According to MACE-MPA-0 (machine-learned potential), orthorhombic ScGa (space group Pnma) has a Hill shear modulus of 35.46 GPa, a Hill-averaged Young's modulus of 91.66 GPa, a Poisson's ratio (Hill) of 0.292, a longitudinal wave speed cL in a polycrystal of 5.046 km/s, a transverse acoustic velocity vT in polycrystalline form of 2.733 km/s and a Debye temperature from elastic constants of 334.2 K.

At the SevenNet-l3i5 (machine-learned potential) level, trigonal Zr3HfAl2C2 (space group P-3m1) shows an enthalpy of formation of -0.70 eV per atom.

According to MS2, rock-salt ZrN (space group Fm-3m) has a V/N of 12.0 Å3/atom. In experiments on it, the volume is 11.99 Å³/atom (diffraction).

According to r2SCAN, Hf2Pt2Co2ZnGa (space group P-4m2) (+2.25% uniaxial strain along [110]) has a net spin moment of 0.38 Bohr magnetons per atom.

According to SevenNet-l3i5 (machine-learned potential), tetragonal ZrTiIr4Cu2 (space group P4/mmm) (under 8 GPa) (remark: doubtful: it relaxed to a cell whose proportions differ from the given one's by over 8%) has a V/N of 14.4 Å3/atom.

At the PBEsol level, cubic lithium sulfide shows a V/N of 15.1 Å3/atom. Experiment gives it a volume of 15.62 Å³/atom (diffraction).

According to r2SCAN+D3(BJ), C2H6Zn (space group P21/c) (at 3 GPa) has a computed bandgap of 4.61 eV.

At the PBEsol level, rhombohedral BaNiTe2O8 (space group R-3) (magnetic ordering: 120° spiral) shows an avg. NN distance rNN of 1.964 Å.

According to SevenNet-0 (machine-learned potential), rhombohedral TlUF6 (space group R-3) (remark: without LO-TO splitting) has a maximum zone-center phonon frequency (no LO-TO splitting) of 551 1/cm.

At the MACE-MPA-0 (machine-learned potential) level, RuCo5Cu2 (space group P-6m2) shows a Hill shear modulus of 79.69 GPa, a Hill-averaged Young's modulus of 210.2 GPa, an elastic modulus C11 of 318.1 GPa, an elastic modulus C12 of 163.5 GPa, an elastic modulus C13 of 109.0 GPa and an elastic modulus C33 of 345.0 GPa.

At the HSE06 level, trigonal CaZrSeO6 (space group P312) (under biaxial strain of -1.6% in the (11-20) plane) shows a V/N of 12.6 Å3/atom.

According to PBEsol, Hf3TiO8 (space group Cmmm) has an electron effective mass m* of 1.31 m₀.

According to PBEsol, tetragonal PrMo2Si2C (space group P4/mmm) (under biaxial strain of -2.25% in the (001) plane) has a density of states within about 0.2 eV of the Fermi energy of 0.529 states/eV per atom, an energy relative to the unstrained structure of 23.90 meV per atom and an average in-plane stress (tensile positive) of -10.98 GPa.

At the HSE06 level, rhombohedral Hg3ZnSTe3 (space group R3m) shows an incompressibility of 45 GPa.

At the BEEF-vdW level, hexagonal V6NiBi2 (space group P-62m) shows a V/N of 16.5 Å3/atom.

According to DD-r2SCANH, CsNa2SbSe4 (space group I-42m) has a computed lowest direct bandgap of 3.451 eV.

At the PBEsol level, tetragonal Na2ZnSnSe4 (space group I-42m) (I-42m site ordering, fraction of unlike pairs = 100%) shows a V/N of 23.4 Å3/atom.

At the PBEsol level, orthorhombic Ba3Sr5Mg (space group Imm2) shows a density of states within about 0.2 eV of the Fermi energy of 1.091 states/eV per atom.

At the optB88-vdW level, Pb2Hg2SeTe3 (space group R-3m) (remark: doubtful: it includes the strain energy of another functional's geometry) shows an enthalpy of formation of -0.28 eV per atom.

According to MACE-MPA-0 (machine-learned potential), La8P4Se2S (space group C2/m) (-0.8% uniaxial strain along [010]) has a V/N of 28.8 Å3/atom.

At the r2SCAN level, hexagonal TaCo3 (space group P63/mmc) shows an elastic modulus C33 of 523.1 GPa, an elastic modulus C44 of 127.5 GPa, a Poisson's ratio (Hill) of 0.281, a longitudinal wave speed cL in a polycrystal of 6.016 km/s, a transverse acoustic velocity vT in polycrystalline form of 3.319 km/s and a Debye temperature from elastic constants of 485.8 K.

According to AM05, Li2ScGaSe2Te2 (space group P1) has a hole effective mass mh* harmonically averaged over directions of 0.644 m₀.

At the MACE-MPA-0 (machine-learned potential) level, tetragonal Hf4FeZn (space group P4/mmm) (remark: without LO-TO splitting) shows a maximum zone-center phonon frequency (no LO-TO splitting) of 170 1/cm.

At the AM05 level, cubic SrAlBr6 (space group Fm-3m) shows an enthalpy of formation of -1.37 eV per atom.

At the LDA level, cubic RuAl2 (space group Fm-3m) shows an elastic modulus C44 of 40.26 GPa, a Poisson's ratio (Hill) of 0.359, a longitudinal wave speed cL in a polycrystal of 5.990 km/s, a transverse acoustic velocity vT in polycrystalline form of 2.812 km/s and a Debye temperature from elastic constants of 374.1 K. When RuAl2 (orthorhombic TiSi2 type, Fddd) is measured, the Debye temperature is 520 K (ceramic, from elastic constants, ultrasonic pulse echo).

According to HSE06, stannite copper cadmium germanium selenide (+2% biaxial strain parallel to (001), zero out-of-plane strain) has a computed bandgap of 0.70 eV. As measured, unstrained Cu2CdGeSe4 (α, stannite type, I-42m) has a band gap of 1.29 eV.

According to r2SCAN+rVV10, rhombohedral In5B2N5P2 (space group R3m) has a crystallographic density Dx of 6.024 g/cc, an avg. NN distance rNN of 2.035 Å, a unit-cell edge length a of 3.124 Å and a lattice constant c of 71.18 Å.

According to PBEsol, monoclinic SnGaSiN3 (space group Cc) has a V/N of 12.7 Å3/atom.

At the WC level, orthorhombic MnMo5 (space group Cmmm) (remark: not the ground state) shows a net spin moment of 0.28 Bohr magnetons per atom.

At the PET-MAD-S 1.6 (machine-learned potential) level, orthorhombic SrCa2MoN4 (space group Pmn21) shows an enthalpy of formation of -1.18 eV per atom.

According to OFR2, hexagonal VZnGa (space group P63/mmc) (under 3 GPa) has a density of states within about 0.2 eV of the Fermi energy of 0.604 states/eV per atom, a spin polarization ratio near the Fermi energy of 36.11 % and a maximum local spin moment of 1.108 μ_B.

According to r2SCAN, TaMoRuRh5 (space group Pmm2) has an enthalpy of formation of -0.39 eV per atom.